{"formula": "half-Heusler HfPtGe", "sg": "F-43m", "xc": "LDA", "formation energy from the elements [eV atom⁻¹]": -1.01}
{"formula": "Al", "xc": "LDA", "density of states within about 0.2 eV of the Fermi energy [states/eV per atom]": 0.386, "average Fermi velocity [10⁵ m/s]": 15.04, "GH [GPa]": 34.16, "aggregate Young's modulus Y (VRH) [GPa]": 90.32, "elastic stiffness c11 [GPa]": 124.1, "elastic stiffness c12 [GPa]": 64.91, "experiment": "shear modulus = 25 GPa, Young's modulus = 70 GPa (bulk), C11 = 108.2 GPa (single crystal, 293 K, isothermal), C12 = 62.2 GPa (cubic, single crystal)"}
{"formula": "ZnSe", "case": "under uniaxial strain of -0.8% in the [001] direction", "xc": "rev-vdW-DF2", "average volume per atom [Å^3/atom]": 23.5, "experiment": "unstrained ZnSe (F-43m): volume = 22.76 Å³/atom (diffraction)"}
{"formula": "GaAlN2", "sg": "#156", "xc": "GGA-PBE", "effective mass of electrons [m₀]": 0.23}
{"formula": "NaHg2", "sg": "#227", "xc": "GGA-PBEsol", "theoretical density [g/cm3]": 9.330, "average nearest-neighbor distance [angstrom]": 3.160, "unit-cell edge length a [angstrom]": 8.453, "mean distance between the mercury site and the 6 closest atoms [angstrom]": 2.988, "experiment": "NaHg2 (modified AlB2 type, P6/mmm): density = 9.94 g/cm³"}
{"formula": "TiMo5Pt2", "sg": "P-4m2", "xc": "r2SCAN+rVV10", "density of states within about 0.2 eV of the Fermi energy [states/eV per atom]": 1.015}
{"formula": "Al2NP", "sg": "#26", "xc": "HSE03", "calculated minimum vertical band gap [eV]": 1.313}
{"formula": "rock-salt LiBr", "sg": "Fm-3m", "xc": "GGA-PBEsol", "unit-cell edge length a [angstrom]": 5.410, "theoretical density [g/cm3]": 3.643, "average nearest-neighbor distance [angstrom]": 2.705, "minimum first-shell distance around Li [angstrom]": 2.705, "first-shell Li bond distance (max.) [angstrom]": 2.705, "experiment": "a = 5.5 Å (rock-salt, powder X-ray diffraction), density = 3.46 g/cm³ (cubic, 298 K)"}